Simulation summary

PbO [Pmn2₁] was studied in LDA (remark: doubtful), where its volume equals 17.6 Å³ per atom. In experiments on PbO (P4/nmm), the volume is 19.64 Å³/atom (diffraction).